compound, space group, case, experiment, functional, remark, result
Sn3Cd5Se8, R-3m, ε_biax = -1.5% in the (0001) plane, -, PBEsol, -, mean atomic volume 23 Å^3/atom
Sn2Pb2Se2TeS, Cm, uniaxial strain ε = -0.8% along [010], -, HSE06, -, mean atomic volume 29 Å^3/atom
Ga3AlP4, P3m1, -, -, PBEsol, -, mean atomic volume 20 Å^3/atom
Na3TeF, Pm-3m, uniaxial strain ε = +3.6% along [111], -, PET-OMAD-S (machine-learned potential), -, mean atomic volume 21 Å^3/atom
Pb2AgLiI6, R3, external pressure of 2 GPa, -, LDA, -, mean atomic volume 32 Å^3/atom
CaSrO2, R-3m, -, -, mBJ, -, conduction-band effective mass 0.65 m_e
W3Ta2C5, Amm2, -, -, HSE06, -, calculated energy band gap 0.0 eV
K2V2Br5Cl, Amm2, -, -, PET-OMat-S (machine-learned potential), not the ground state; without LO-TO splitting, ω_max(Γ) 291 cm^-1
InTe, Fmm2, -, "InTe (tetragonal TlSe-type, I4/mcm): band gap 0.4 eV (77 K, scanning tunnelling spectroscopy)", vdW-DF-C09, doubtful: the gap is so narrow that the bands may be crossed or inverted, calculated energy band gap 0.1 eV
CaZnGa2Al, I-4m2, +3% biaxial strain in the (001) plane, -, r2SCAN+SOC, -, "density of electronic states g(E) within roughly 0.2 eV on either side of the Fermi level 0.232 states/eV per atom; average in-plane normal stress (+ tensile, − compressive) 3.755 GPa"
GaAl5N6, P31m, -, -, PBEsol, -, hole effective mass (harmonic mean over directions) 0.678 m_e; VRH shear modulus G 116.8 GPa; VRH Young's modulus 292.9 GPa; elastic tensor component C11 371.8 GPa; elastic tensor component C12 134.6 GPa
AgAuIn2, Fm-3m, -, -, PET-OMAD-S (machine-learned potential), without LO-TO splitting, ω_max(Γ) 107 cm^-1
Nb5Ta2, R-3m, -, -, LDA, -, mean atomic volume 17 Å^3/atom
Ni2Ir3Co3Si4, I-42m, -, -, PBEsol, -, density of electronic states g(E) within roughly 0.4 eV on either side of the Fermi level 0.877 states/eV per atom; VRH shear modulus G 66.73 GPa; VRH Young's modulus 181.8 GPa; highest Γ-point phonon frequency of the simulation cell 420.4 cm^-1; excess enthalpy over a mechanical mixture of P-4m2 Ir3NiSi2 and P-4m2 Co3NiSi2 24.32 meV atom⁻¹; polycrystalline Poisson's ratio ν (Hill average) 0.362
Ba2SbZnN, P4/mmm, -, -, BEEF-vdW, -, density of electronic states g(E) within roughly 0.2 eV on either side of the Fermi level 0.559 states/eV per atom
SnLaC, P4/nmm, -, -, GAM, -, calculated energy band gap 0.0 eV
CoLuH6, R-3m, ε_biax = +1.5% in the (0001) plane, -, r2SCAN, -, cell length a 4.263 Å; c lattice constant 10.87 Å; volumetric mass density 6.990 g/cm^3; mean nearest-neighbour distance 1.606 Å; smallest first-neighbour distance of lutetium 2.345 Å; first-shell Lu bond distance (max.) 2.345 Å
VAgBaRbSe4, I-4, -, -, r2SCAN+rVV10, -, ΔHf -1.1 eV atom⁻¹
GaAl4P3Se3, Pmm2, -, -, r2SCAN+D3(BJ)-ATM, -, "lowest zone-centre optic mode frequency (negative when imaginary) 55.50 cm^-1; mean high-frequency relative permittivity 6.711; n_avg (long-wavelength limit, mean over directions) 2.591"
InLiTe2, P-3m1, -, -, MS1, -, mean atomic volume 27 Å^3/atom
SnCeO4, P4/mmm, ε_biax = -4.5% in the (001) plane, -, SevenNet-l3i5 (machine-learned potential), without LO-TO splitting, ω_max(Γ) 600 cm^-1
zinc-blende BeSe, F-43m, ε_biax = +2.4% in the (111) plane, -, SevenNet-l3i5 (machine-learned potential), -, lowest zone-centre optic mode frequency (negative when imaginary) 437.5 cm^-1
AlIn3P3As, Amm2, "+2.4% equibiaxial strain in (010), other strain components zero", -, PBEsol, -, calculated energy band gap 0.5 eV
TiHfSi, Ima2, -, -, r2SCAN, -, density of electronic states g(E) within roughly 0.2 eV on either side of the Fermi level 0.409 states/eV per atom; orientationally averaged unscreened plasma frequency 3.225 eV; orientationally averaged ρλ figure of merit 20.58 10⁻¹⁶ Ω m²; relative energy E_rel (reference: P-62m structure) 76.30 meV atom⁻¹
Rh2ZrHf3, P4/mmm, -, -, PBEsol, without LO-TO splitting, ω_max(Γ) 192 cm^-1
AlGa3N2As2, Cmm2, -, -, r2SCAN, -, lowest zone-centre optic mode frequency (negative when imaginary) 104.2 cm^-1
Ga4BaGe3, P4/mmm, -, -, PET-OMat-S (machine-learned potential), -, VRH shear modulus G 14.36 GPa; VRH Young's modulus 38.89 GPa; elastic tensor component C11 65.94 GPa; elastic tensor component C12 42.67 GPa; elastic tensor component C13 27.74 GPa; elastic tensor component C33 73.02 GPa
Zr2HfS6, C2/m, -, -, SCAN+rVV10, -, mean atomic volume 22 Å^3/atom
LaMg4, I4/m, -, -, LDA, -, mean atomic volume 25 Å^3/atom
NiZr2Sb, Amm2, -, -, PBEsol, -, polycrystalline shear wave velocity 2.763 km s⁻¹; θD from the mean sound velocity 343.2 K
MgVO3, Cmcm, -0.8% biaxial strain in the (100) plane, -, revTPSS, -, magnetization M 0.2 μ_B/atom
InS, R3m, ε_biax = -2.4% in the (0001) plane, "unstrained InS (orthorhombic, Pnnm): smallest direct gap 2.58 eV (single crystal, 10 K, optical absorption)", LDA+SOC, -, calculated minimum vertical band gap 1.018 eV